DFT results

Calculations on trigonal CoNiP$_{4}$W$_{2}$ [P$\bar{3}$m1] (external pressure of 4.5 GPa) with PET-OMat-S (machine-learned potential) yield a volume of 13.1 Å³/atom.
With EAM (force field), we obtain for monoclinic FeNi$_{8}$Pt$_{3}$ [P2/m] (+1.5% biaxial strain parallel to (100)) a volume of 11.6 Å³/atom.
Calculations on beta-O$_{3}$W [Pbcn] (uniaxially strained by +2.4% along [001]) with PBEsol yield a volume of 13.9 Å³/atom. Experiment gives unstrained O3W (P21/c) a volume of 13.22 Å³/atom (diffraction).
Calculations on tetragonal CdPbSeTe [P4/nmm] (external pressure of 3 GPa) with MACE-MPA-0 (machine-learned potential) yield a volume of 28.5 Å³/atom.
With r2SCAN, we obtain for tetragonal Bi$_{2}$In$_{9}$Sn [P4/mmm] (-1% biaxial strain parallel to (001)) a volume of 28.3 Å³/atom.
With r²SCAN+rVV10, we obtain for monoclinic C$_{2}$H$_{6}$Hg [P2$_{1}$/c] (external pressure of 2 GPa) a volume of 9.1 Å³/atom.
With LDA, we obtain for tetragonal BaMgTe$_{2}$ [P4/mmm] a volume of 34.5 Å³/atom.
Calculations on tetragonal BNi$_{2}$Ru$_{4}$Ti$_{2}$ [I4/mmm] with BEEF-vdW yield a volume of 12.9 Å³/atom.
Calculations on IrSe2 [P42/mnm] with TM yield a volume of 20.5 Å³/atom. When IrSe2 (Pnma) is measured, the volume is 19.35 Å³/atom (diffraction).
Calculations on orthorhombic ordered In$_{0.5}$Ga$_{0.25}$Al$_{0.25}$Sb [Amm2] (+1% biaxial strain parallel to (001)) with r2SCAN yield a volume of 32.4 Å³/atom.
With HSE06, we obtain for triclinic NbO$_{6}$PbTa [P$\bar{1}$] (ordered P$\bar{1}$ structure with 33% unlike-atom pairs) a volume of 14.9 Å³/atom.
Calculations on cubic U-Pd-Au compound UPdAu₄ [F4̄3m, #216] with PBEsol yield a volume of 18.4 Å³/atom.
With r2SCAN, we obtain for tetragonal CoNi$_{5}$ [P4/mmm] (+1% biaxial strain parallel to (001)) a volume of 10.6 Å³/atom.
With MACE-MPA-0 (machine-learned potential), we obtain for Cu5Ni3 [Cmmm] a volume of 11.6 Å³/atom.
Calculations on tetragonal Cu$_{6}$HfSb [P4/mmm] with N12 yield a volume of 14.1 Å³/atom.
Calculations on rhombohedral ordered PbS$_{0.5}$Se$_{0.5}$ [R3m] with LDA yield a volume of 26.7 Å³/atom.
Calculations on tetragonal Au$_{2}$Ca$_{2}$F$_{2}$STe [P4mm] with r²SCAN+rVV10 yield a volume of 18.6 Å³/atom.
With PET-OMat-S (machine-learned potential), we obtain for pyrochlore Bi$_{2}$O$_{7}$Os$_{2}$ a volume of 13.0 Å³/atom.
With PET-OMAD-S (machine-learned potential), we obtain for In6AlSb7 [R3m] (-2% uniaxial strain along [0001]) a volume of 33.5 Å³/atom.
With r2SCAN, we obtain for spinel Co$_{3}$Se$_{4}$ [Fd$\bar{3}$m] a volume of 16.8 Å³/atom. Experimentally, Co3Se4 (C2/m) has a volume of 16.40 Å³/atom (diffraction).
Calculations on rhombohedral MgO$_{6}$V$_{2}$Zr [R3] (alternating spin-up and spin-down (10$\bar{1}$0) planes) with PBEsol yield a volume of 10.5 Å³/atom.
Calculations on trigonal ordered Sc$_{0.25}$In$_{0.25}$Al$_{0.5}$N [P3m1] (uniaxially strained by -3% along [0001]) with PET-OMat-S (machine-learned potential) yield a volume of 12.8 Å³/atom.
With PBEsol, we obtain for hexagonal CuLa$_{3}$Se$_{7}$Sn [P6$_{3}$] (-1% biaxial strain parallel to (0001)) a volume of 25.2 Å³/atom.
With LDA, we obtain for cubic CuInNi$_{2}$ [Fm$\bar{3}$m] a volume of 12.4 Å³/atom.
Calculations on CsKNa2Zn4P4 [I4mm] with PET-OMAD-S (machine-learned potential) yield a volume of 22.5 Å³/atom.
Calculations on orthorhombic ordered In$_{0.25}$Al$_{0.75}$As$_{0.25}$Sb$_{0.75}$ [Amm2] with LDA yield a volume of 27.9 Å³/atom.
With r2SCAN, we obtain for tetragonal Au$_{4}$Ca$_{2}$GaGe$_{3}$ [P$\bar{4}$m2] (uniaxially strained by -0.5% along [001]) a volume of 20.3 Å³/atom.
With r2SCAN, we obtain for tetragonal Ag$_{8}$Ga [I4/mmm] a volume of 17.1 Å³/atom.
Calculations on trigonal Se$_{10}$Sn$_{3}$V$_{2}$ [P$\bar{3}$m1] (external pressure of 4 GPa) with r²SCAN+D3(BJ) yield a volume of 21.8 Å³/atom.
Calculations on hexagonal CaSiZn [P6$_{3}$/mmc] (-2.25% biaxial strain parallel to (0001)) with PBEsol yield a volume of 20.0 Å³/atom.
Calculations on tetragonal Ge$_{3}$Y [I4/mmm] with MACE-MPA-0 (machine-learned potential) yield a volume of 20.5 Å³/atom.
Calculations on trigonal ordered MoS$_{0.5}$Se$_{1.5}$ [P3m1] (-3% biaxial strain parallel to (0001)) with rev-vdW-DF2 yield a volume of 18.9 Å³/atom.